LDA gives the (110) face of CsRbFCl (P4mm) (slab thickness = 12.6 Å) an ionization potential of 6.0 eV.
LDA predicts that Pd₂PbGe (Pmn2₁) has a volume of 18 Å³/atom.
r2SCAN+D3(BJ)-ATM gives As substituting for Si (next to 4 Pd, 2 Pt and 2 Si) in PtPdSi2 (Pmc21) (1 in 16) a density of states within about 0.4 eV of the Fermi level of 0.252 states/eV per atom.
r2SCAN gives NbSiAs (P4/nmm) a density of states within about 0.4 eV of the Fermi level of 0.221 states/eV per atom.
LDA gives a neutral copper-site vacancy in γ-CuI (I-rich limit, 32-atom supercell) a formation energy of -1.3 eV.
PBEsol predicts that the (111) surface of L12 Ni3Pt (Pm-3m) (8.3 Å film) has a density of states within about 0.2 eV of the Fermi level of 1.661 states/eV per atom, a spin polarisation near the Fermi level of -68.54 % and a largest spin moment on one atom of 0.736 μB.
optB86b-vdW predicts that the (112̄0) face of TiCrC₂ (R3̄m) (slab thickness = 8.8 Å) (remark: doubtful) has a density of states within about 0.2 eV of the Fermi level of 0.467 states/eV per atom.
PBE predicts that a neutral iron-site vacancy in frohbergite (FeTe₂) (24-atom supercell) has a mean outward shift of the defect site's first shell of neighbours of 0.037 Å and a largest shift of a host atom of 0.067 Å.
r2SCAN predicts that a neutral Cu interstitial in LaYTa2O8 (C2) (24-atom cell) has a net spin moment of the cell of 1 μB and a largest spin moment on one atom of 0.064 μB.
PBEsol gives the (010) face of orthorhombic PdGe (slab thickness = 3.5 Å) a work function of 4.8 eV.
PBE gives AlGa₃N₄ (P4̄3m) a volume of 12 Å³/atom.
SevenNet-0 (machine-learned potential) gives a 2D sheet of SnGeS₂Se₂ (Pm) (1-layer-thick film) (remark: doubtful: it includes the strain energy of another functional's geometry) a formation energy of -0.3 eV/atom.
In experiments on Al0.75Ga0.25N (alloy, wurtzite, P63mc), the band gap is 5.25 eV (film, 300 K, deep-UV photoluminescence). PBE+D3(BJ) predicts that a neutral aluminum-site vacancy (site 1 of 3) in GaAl₃N₄ (P3m1) (32-atom supercell) has a calculated widest gap near the Fermi level of 2.296 eV and a calculated gap between filled and empty levels of 0.000 eV.
PBE gives the (100) face of Co₃Ag (Pmmn) (slab thickness = 4.1 Å) a calculated band gap of 0.0 eV.
LDA gives the (110) face of Heusler LiPd₂Ge (slab thickness = 6.4 Å) (remark: doubtful: it includes the strain energy of another functional's geometry) a surface energy of 1.1 J/m2.
LDA gives lanthanum replacing barium in BaH₂ (Pnma) (sublattice concentration 1/8) (remark: doubtful) a net spin moment of the cell of 0.002 μB and a largest spin moment on one atom of 0.000 μB.